Computed values

Within r2SCAN, Reuss's bound at 300 K, rhombohedral KErO2 (R-3m, no. 166) is found to have a Reuss bulk modulus KR at 300 K (r2SCAN) of 87.8 GPa.
Within r2SCAN, Reuss's bound at 300 K, tetragonal LiMgMn2GeAs (P4mm, no. 99) is found to have a Reuss bulk modulus KR at 300 K (r2SCAN) of 53.1 GPa.
Within r2SCAN, Reuss's bound at 300 K, Sc2PS (R-3m) is found to have a Reuss bulk modulus KR at 300 K (r2SCAN) of 96.8 GPa.
Within r2SCAN, Reuss's bound at 300 K, bazirite (barium zirconium silicate) is found to have a Reuss bulk modulus KR at 300 K (r2SCAN) of 106.2 GPa.
Within r2SCAN, Reuss's bound at 300 K, trigonal ScInGa2S6 (P3_1, no. 144) is found to have a Reuss bulk modulus KR at 300 K (r2SCAN) of 28.0 GPa.
Within r2SCAN, Reuss's bound at 300 K, tetragonal Be2GeO4 (I-4, no. 82) is found to have a Reuss bulk modulus KR at 300 K (r2SCAN) of 142.7 GPa.
Within r2SCAN, Reuss's bound at 300 K, ScAlO3 (C2/m) is found to have a Reuss bulk modulus KR at 300 K (r2SCAN) of 163.9 GPa. Measurements on ScAlO3 (Pnma) find a bulk modulus of 218 GPa (isothermal equation of state from diffraction to 5.2 GPa).
Within r2SCAN, Reuss's bound at 300 K, pyrite-type ruthenium ditelluride is found to have a Reuss bulk modulus KR at 300 K (r2SCAN) of 115.8 GPa.
Within r2SCAN, Reuss's bound at 300 K, orthorhombic CaCuPt2O6 (Cmmm, no. 65) is found to have a Reuss bulk modulus KR at 300 K (r2SCAN) of 189.6 GPa.
Within r2SCAN, Reuss's bound at 300 K, pyrochlore La2Hf2O7 (Fd-3m) is found to have a Reuss bulk modulus KR at 300 K (r2SCAN) of 168.9 GPa.
B27 iron monoboride was studied in r2SCAN, Reuss's bound at 300 K, where its Reuss bulk modulus KR at 300 K (r2SCAN) equals 225.3 GPa. In the lab, it shows a bulk modulus of 248 GPa (powder, X-ray diffraction in a diamond anvil cell to 24 GPa).
Lu2MoO6 (P2/c) was studied in r2SCAN, Reuss's bound at 300 K, where its Reuss bulk modulus KR at 300 K (r2SCAN) equals 165.6 GPa.
Within r2SCAN, Reuss's bound at 300 K, hexagonal CoTe (cobalt(II) telluride) (P6_3/mmc, no. 194) is found to have a Reuss bulk modulus KR at 300 K (r2SCAN) of 74.8 GPa.
Within r2SCAN, Reuss's bound at 300 K, rhombohedral Hf2B2N (R-3m, no. 166) is found to have a Reuss bulk modulus KR at 300 K (r2SCAN) of 255.2 GPa.
NiAs-type palladium monotelluride was studied in r2SCAN, Reuss's bound at 300 K, where its Reuss bulk modulus KR at 300 K (r2SCAN) equals 97.8 GPa.
fcc thulium was studied in r2SCAN, Reuss's bound at 300 K, where its Reuss bulk modulus KR at 300 K (r2SCAN) equals 39.4 GPa. In experiments on Tm (hexagonal, P63/mmc), the bulk modulus is 44.5 GPa.